{"compound": "CuN₃", "space_group": "I4₁/amd, #141", "system": "under an applied pressure of 4 GPa", "method": "r²SCAN+rVV10", "V/N [Å³/atom]": 10.2}
{"compound": "Sc₂MnFeIr₂Al₂", "space_group": "P4̄m2, #115", "method": "PET-OMat-S (machine-learned potential)", "V/N [Å³/atom]": 15.0}
{"compound": "CaNiO2", "space_group": "P4/mmm", "system": "at 8 GPa", "method": "SevenNet-0 (machine-learned potential)", "V/N [Å³/atom]": 11.3}
{"compound": "Mn2ZrCSi", "space_group": "Cmcm", "system": "spins ferromagnetic", "method": "GGA-PBEsol", "V/N [Å³/atom]": 12.2}
{"compound": "CuAlSiO4", "space_group": "I-4", "method": "HSEsol", "V/N [Å³/atom]": 11.8}
{"compound": "RuNiF₆", "space_group": "R3̄, #148", "method": "r²SCAN", "V/N [Å³/atom]": 12.0}
{"compound": "Mn₂NiMoO₆", "space_group": "R3, #146", "method": "GGA-PBEsol", "remark": "doubtful", "V/N [Å³/atom]": 9.8}
{"compound": "PdGa", "space_group": "Pm3̄m, #221", "measured": "PdGa (P213): volume = 14.68 Å³/atom (295 K, diffraction)", "method": "MS1", "V/N [Å³/atom]": 14.4}
{"compound": "C14H24N2NiO15P4", "space_group": "C2/c", "system": "at 2 GPa", "measured": "C14H24N2NiO15P4 (C2/c) at ambient pressure: volume = 9.56 Å³/atom (293 K, diffraction)", "method": "r²SCAN+rVV10", "V/N [Å³/atom]": 8.5}
{"compound": "YRu", "space_group": "P6₃/mmc, #194", "method": "WC", "V/N [Å³/atom]": 22.5}
{"compound": "MoGe₂", "space_group": "P6₂22, #180", "system": "(0001) plane strained biaxially by -1.5%", "measured": "unstrained MoGe2 (Pnma): volume = 15.65 Å³/atom (diffraction)", "method": "PET-OMAD-S (machine-learned potential)", "V/N [Å³/atom]": 14.5}
{"compound": "TiAgAl₃", "space_group": "P3m1, #156", "method": "r²SCAN+rVV10", "V/N [Å³/atom]": 17.9}
{"compound": "Pr2O2S", "space_group": "P-3m1", "method": "GGA-PBEsol", "V/N [Å³/atom]": 17.5}
{"compound": "InB₃N₂As₂", "space_group": "Cm, #8", "system": "under an applied pressure of 3 GPa", "method": "OFR2", "V/N [Å³/atom]": 12.7}
{"compound": "ThCu2Sb2", "space_group": "P-3m1", "method": "MACE-MPA-0 (machine-learned potential)", "V/N [Å³/atom]": 23.7}
{"compound": "Fr₂PtF₅", "space_group": "P4/mmm, #123", "method": "GGA-PBEsol", "V/N [Å³/atom]": 22.8}
{"compound": "CeIrAl₄Ga₂", "space_group": "P4/mmm, #123", "system": "under an applied pressure of 1.5 GPa", "method": "PET-OMat-S (machine-learned potential)", "V/N [Å³/atom]": 18.4}
{"compound": "V₄Mn", "space_group": "R3̄m, #166", "method": "GGA-PBEsol", "V/N [Å³/atom]": 12.4}
{"compound": "Pb₃P₂Se₆", "space_group": "P3̄, #147", "system": "+2% axial strain in the [11̄00] direction", "method": "GGA-PBEsol", "V/N [Å³/atom]": 27.9}
{"compound": "Zr₂TiZn₃", "space_group": "P4/mmm, #123", "method": "r²SCAN", "V/N [Å³/atom]": 17.3}
{"compound": "rutile SnO2", "space_group": "P42/mnm", "measured": "volume = 11.91 Å³/atom (diffraction)", "method": "r²SCAN", "V/N [Å³/atom]": 12.1}
{"compound": "CS₂", "space_group": "P4₂/mnm, #136", "system": "under an applied pressure of 2 GPa", "method": "rVV10", "V/N [Å³/atom]": 22.0}
{"compound": "Li5PSe", "space_group": "P4/mmm", "method": "PET-OMat-S (machine-learned potential)", "V/N [Å³/atom]": 15.2}
{"compound": "SrAuSn2", "space_group": "Cmcm", "system": "+2% uniaxial strain along [100]", "method": "GGA-PBEsol", "V/N [Å³/atom]": 27.2}